{"compound": "SrGeO3", "space_group": "R32", "system": "at 10 GPa", "method": "MACE-MPA-0 (machine-learned potential)", "frequency of the lowest Γ-point optical mode (negative values denote imaginary frequencies) [cm^-1]": -62.92}
{"compound": "cubic BaTiO3", "space_group": "Pm-3m", "system": "at 4 GPa, started as I4/mcm", "measured": "BaTiO3 (Pm-3m) at ambient pressure: volume 12.86 Å³/atom (diffraction)", "method": "rigid-ion Morse (force field)", "cell volume per atom [Å³/atom]": 12.5}
{"compound": "Cs₆CoZnCl₁₀", "space_group": "I4̄2m", "method": "PET-OMat-S (machine-learned potential)", "Voigt–Reuss–Hill shear modulus [GPa]": 5.84, "Young's modulus (Voigt–Reuss–Hill average) [GPa]": 14.91, "single-crystal elastic constant C11 [GPa]": 15.32, "single-crystal elastic constant C12 [GPa]": 7.47, "single-crystal elastic constant C13 [GPa]": 9.07, "single-crystal elastic constant C33 [GPa]": 19.10}
{"compound": "NbMoS₄", "space_group": "P6̄m2", "system": "+3% biaxial strain parallel to (0001)", "method": "r2SCAN+D3(BJ)-ATM", "frequency of the lowest Γ-point optical mode (negative values denote imaginary frequencies) [cm^-1]": 24.23}
{"compound": "BiSbSeTe₂", "system": "two-dimensional (2D) nanosheet", "method": "PBEsol", "average electron effective mass [mₑ]": 0.09}
{"compound": "ordered In₀.₂Ga₀.₈Sb", "space_group": "R3m", "system": "under biaxial strain of +2% in the (0001) plane, other dimensions fixed", "method": "PBEsol", "mean NN distance [Å]": 2.685, "d_min(Ga–first shell) [Å]": 2.664, "maximum distance from Ga to its first-shell neighbors [Å]": 2.713}
{"compound": "CrNbS₄", "space_group": "Cmmm", "system": "collinear AFM, moments changing sign from one (110) plane to the next", "method": "r2SCAN", "net magnetization [μB per atom]": 0.00}
{"compound": "HfMoZrNbO8", "space_group": "P2", "method": "LDA", "computed band gap Eg [eV]": 0.00}
{"compound": "InGa3As2Sb2", "space_group": "Cmm2", "system": "-1% biaxial strain in the (001) plane", "method": "PBE+D3", "strain energy per atom [meV atom⁻¹]": 1.602, "mean in-plane normal stress in the tension-positive convention [GPa]": -0.833}
{"compound": "InGa₂Al₃N₆", "space_group": "P31m", "method": "MACE-MPA-0 (machine-learned potential)", "single-crystal elastic constant C44 [GPa]": 82.23, "VRH Poisson's ratio": 0.257, "empirically predicted hardness HV [GPa]": 14.72, "speed of sound (longitudinal, polycrystalline) [km s⁻¹]": 7.789, "S-wave velocity of the polycrystalline material [km s⁻¹]": 4.456, "elastic Debye temperature θD [K]": 647.2}
{"compound": "Ta₄WMoC₆", "space_group": "P3m1", "method": "PBE", "N(E) within ~0.4 eV of EF [states/eV per atom]": 0.397}
{"compound": "2H-SiC", "space_group": "P6₃mc", "system": "wurtzite-type initial configuration", "measured": "SiC (3C, F-43m): smallest direct gap 5.8 eV (X5v-X1c critical point transition, assigned with band calculation, reflectivity)", "method": "HSE06", "computed minimum direct band gap [eV]": 5.046}
{"compound": "InBN₂", "space_group": "Cmm2", "method": "optB88-vdW", "enthalpy of formation [eV/atom]": 0.05}
{"compound": "ordered Ge₀.₇₅Si₀.₂₅O₂", "space_group": "P2", "system": "-2.25% biaxial strain parallel to (100)", "method": "PBEsol", "maximum distance from Si to its first-shell neighbors [Å]": 1.834, "lattice strain Δd/d0 of the (100) planes [%]": 1.897}
{"compound": "Hf3TiO8", "space_group": "I-42m", "method": "r2SCAN", "a [Å]": 4.996, "unit cell dimension c [Å]": 10.36, "mass density [g/cm3]": 9.137, "mean NN distance [Å]": 1.970, "d_min(O–first shell) [Å]": 1.856, "maximum distance from O to its first-shell neighbors [Å]": 2.196}
{"compound": "TiCu₃O₄", "space_group": "P2/m", "system": "P = 4.5 GPa", "method": "r2SCAN", "cell volume per atom [Å³/atom]": 11.1}
{"compound": "ordered Sn₀.₂Si₀.₈C", "space_group": "P3m1", "system": "P = 3 GPa", "method": "PBE", "a [Å]": 3.176, "unit cell dimension c [Å]": 13.07, "mass density [g/cm3]": 4.231, "mean NN distance [Å]": 1.900, "d_min(Si–first shell) [Å]": 1.847, "maximum distance from Si to its first-shell neighbors [Å]": 1.935}
{"compound": "GeS", "space_group": "Cmcm", "measured": "GeS (Pnma): volume 20.48 Å³/atom (diffraction)", "method": "rev-vdW-DF2", "cell volume per atom [Å³/atom]": 20.2}
{"compound": "NaBr", "space_group": "Fm3̄m", "system": "at the lattice parameters of AgBr", "measured": "unstrained NaBr (Fm-3m): band gap 7.4 eV", "method": "HSE03", "computed minimum direct band gap [eV]": 5.462}
{"compound": "LiTlZn₂H₆", "space_group": "P4/mmm", "system": "P = 5 GPa", "method": "r2SCAN", "computed band gap Eg [eV]": 0.00}
{"compound": "MnCoNi6", "space_group": "P4/mmm", "system": "+0.8% biaxial strain in the (001) plane", "method": "PBEsol", "net magnetization [μB per atom]": 1.14}
{"compound": "Ba₂HfPbO₆", "space_group": "P4/mmm", "method": "PBE", "remark": "doubtful: the gap is so narrow that the bands may be inverted", "average electron effective mass [mₑ]": 0.16}
{"compound": "body-centered cubic Nb", "measured": "shear modulus 38 GPa (bcc), Young's modulus 104 GPa (bcc), C11 246 GPa (cubic, single crystal, 298 K), C12 129 GPa (bcc), C44 28.7 GPa (single crystal, 300 K), Poisson's ratio 0.4 (polycrystal, 295 K)", "method": "CHGNet 0.3.0 (machine-learned potential)", "Voigt–Reuss–Hill shear modulus [GPa]": 9.67, "Young's modulus (Voigt–Reuss–Hill average) [GPa]": 28.33, "single-crystal elastic constant C11 [GPa]": 163.4, "single-crystal elastic constant C12 [GPa]": 115.9, "single-crystal elastic constant C44 [GPa]": 4.76, "VRH Poisson's ratio": 0.464}
{"compound": "SnWO5", "space_group": "I4mm", "system": "at 20 GPa", "method": "PBEsol", "a [Å]": 5.261, "unit cell dimension c [Å]": 7.412, "mass density [g/cm3]": 6.194, "mean NN distance [Å]": 1.811}
{"compound": "BiI", "space_group": "P6₃/mmc", "method": "SCAN", "remark": "doubtful", "N(E) within ~0.2 eV of EF [states/eV per atom]": 1.008}
{"compound": "In₂GaAlO₆", "space_group": "P6̄m2", "system": "+3.6% biaxial strain parallel to (0001)", "method": "PBE0@PBE", "computed band gap Eg [eV]": 3.85}
{"compound": "ordered Ru₂Ge₀.₅Si₀.₅", "space_group": "P6̄m2", "method": "PBEsol", "cell volume per atom [Å³/atom]": 13.4}
{"compound": "HfTiO4", "space_group": "Pnc2", "system": "+2.4% biaxial strain in the (001) plane", "method": "MACE-MPA-0 (machine-learned potential)", "strain energy per atom [meV atom⁻¹]": 13.53, "mean in-plane normal stress in the tension-positive convention [GPa]": 7.813}
{"compound": "MnFe₄Ni₁₁", "space_group": "Cm", "method": "MEAM (force field)", "cell volume per atom [Å³/atom]": 11.3}
{"compound": "TiRuO4", "space_group": "P21/c", "system": "at 10 GPa", "method": "PBE", "N(E) within ~0.4 eV of EF [states/eV per atom]": 0.625, "spin polarization near EF [%]": -14.88, "largest on-site spin moment [Bohr magnetons]": 0.358}
{"compound": "AgFeNiAl", "space_group": "F4̄3m", "method": "PBE", "remark": "doubtful", "N(E) within ~0.2 eV of EF [states/eV per atom]": 0.694, "spin polarization near EF [%]": -49.30}
{"compound": "VNbTe₄", "system": "two-dimensional (2D) nanosheet", "method": "PBEsol", "workfunction [eV]": 5.04}